We ran PBEsol on trigonal HfZrCo₄ (space group P3̄m1, no. 164) and found that its volume is 13.1 Å³ per atom.

We ran OFR2 on TaCoNi2 (space group P4/mmm) and found that its volume is 11.8 Å³ per atom.

We ran HSE06 on monoclinic Na₂AuGaF₆ (space group C2/m, no. 12) (+0.5% biaxial strain in the (100) plane) and found that its volume is 15.0 Å³ per atom.

Experiment gives Mo2N (I41/amd) a volume of 11.76 Å³/atom (diffraction). We ran MS1 on tetragonal dimolybdenum nitride and found that its volume is 11.9 Å³ per atom.

We ran rev-vdW-DF2 on trigonal Sn₂As₂Se₅ (space group P3̄m1, no. 164) (P-3m1 order with 29% unlike pairs) and found that its volume is 24.8 Å³ per atom.

When TiS2 (C2/m) is measured, the volume is 39.12 Å³/atom (diffraction). When cubic titanium disulfide is calculated with LDA, the volume is 17.9 Å³ per atom.

We ran r2SCAN on hexagonal MoWN₂ (space group P6̄m2, no. 187) and found that its volume is 10.2 Å³ per atom.

We ran MACE-MPA-0 (machine-learned potential) on CeNiMg3Al (space group Cmcm) and found that its volume is 21.3 Å³ per atom.